rhombohedral AlBiO3 in R3c, rhombohedral
functional: GGA-PBE
cell volume per atom: 11.4 Å³/atom

ZrNbO4 in P4/mmm, tetragonal, under uniaxial strain of +2.4% in the [110] direction
functional: MACE-MPA-0 (machine-learned potential)
cell volume per atom: 11.1 Å³/atom

Pb5C4Ge in P3m1, trigonal, at p = 3 GPa
functional: r²SCAN
cell volume per atom: 20.3 Å³/atom

wurtzite CdTe
functional: GGA-PBEsol
cell volume per atom: 33.9 Å³/atom
measured: CdTe (F-43m): volume 34.01 Å³/atom (diffraction)

GeSiP2 in P3m1, trigonal
functional: rVV10
cell volume per atom: 23.7 Å³/atom

ZnCdTe2 in R3m, rhombohedral
functional: PET-MAD-S 1.6 (machine-learned potential)
cell volume per atom: 31.8 Å³/atom

HfMoW2Si5 in Cm, monoclinic
functional: GGA-PBEsol
cell volume per atom: 14.5 Å³/atom

HgSnAsBi in R3m, rhombohedral, at p = 2 GPa
functional: optB88-vdW
cell volume per atom: 33.3 Å³/atom

SrBaF4 in Pmn21, orthorhombic
functional: PET-OMat-S (machine-learned potential)
cell volume per atom: 17.3 Å³/atom

CaCl2 in P42/mnm, tetragonal
functional: GGA-PBE
cell volume per atom: 29.1 Å³/atom
measured: CaCl2 (Pnnm): volume 28.09 Å³/atom (diffraction)

SbBN2 in P-6m2, hexagonal
functional: rVV10
cell volume per atom: 12.6 Å³/atom

PtW in Pmma, orthorhombic
functional: LDA
cell volume per atom: 14.8 Å³/atom

TaGe2 in P6222, hexagonal
functional: GGA-PBE
cell volume per atom: 16.4 Å³/atom
measured: volume 15.79 Å³/atom (diffraction)

AlGa3N4 in R-3m, rhombohedral
functional: r²SCAN+rVV10
cell volume per atom: 9.0 Å³/atom

Ge4Si in C2/m, monoclinic
functional: PET-OMAD-S (machine-learned potential)
cell volume per atom: 22.1 Å³/atom

Co2Ni in Cm, +2% uniaxial strain along [001]
functional: EAM (force field)
cell volume per atom: 11.5 Å³/atom

In3GaPAs3 in Pm, +2.4% biaxial strain in the (100) plane
functional: GGA-PBEsol
cell volume per atom: 26.6 Å³/atom

cubic GeTe
functional: LDA
cell volume per atom: 25.2 Å³/atom
measured: volume 26.81 Å³/atom (diffraction)

SnPbLi2S5 in P3m1, trigonal
functional: rev-vdW-DF2
cell volume per atom: 20.6 Å³/atom

beta-Sn3N4 in P63/m, hexagonal
functional: PET-MAD-S 1.6 (machine-learned potential)
cell volume per atom: 16.8 Å³/atom

Ti5Hf3N8 in P2/m, monoclinic
functional: GGA-PBEsol
cell volume per atom: 10.1 Å³/atom

WS2 in P63/mmc, hexagonal, +3.6% (0001) biaxial strain
functional: PBE+D3(BJ)
cell volume per atom: 18.5 Å³/atom
measured: unstrained WS2 (P63/mmc): volume 17.68 Å³/atom (diffraction)

NiZrGe2Si2 in F222, orthorhombic
functional: GGA-PBE
cell volume per atom: 15.9 Å³/atom

WNbSSe3 in P3m1, trigonal, +1% (0001) biaxial strain
functional: PBE+D3(BJ)
cell volume per atom: 20.1 Å³/atom

MoWS2Se2 in P-6m2, hexagonal
functional: GFN1-xTB (tight binding)
remark: doubtful: it relaxed to a cell whose proportions differ from the given one's by over 8%
cell volume per atom: 18.2 Å³/atom

Sr3HfZr2O9 in P4/mmm
functional: MACE-MPA-0 (machine-learned potential)
cell volume per atom: 14.6 Å³/atom

Pb2Al2La in P-3m1, trigonal
functional: PBE+D3(BJ)
cell volume per atom: 27.8 Å³/atom

Ti2SrBaO6 in I4mm, tetragonal, -1% (100) biaxial strain
functional: PET-OMat-S (machine-learned potential)
cell volume per atom: 12.7 Å³/atom

InSc6YN8 in Pmm2, orthorhombic
functional: MACE-MPA-0 (machine-learned potential)
cell volume per atom: 12.1 Å³/atom

Mg2PbPBr3 in P4/mmm
functional: LDA
cell volume per atom: 25.3 Å³/atom

CdB4Si in Pmmm, orthorhombic
functional: GGA-PBEsol
cell volume per atom: 10.0 Å³/atom

VLiK2S4 in Fddd, orthorhombic, -2% (001) biaxial strain
functional: LDA
cell volume per atom: 22.5 Å³/atom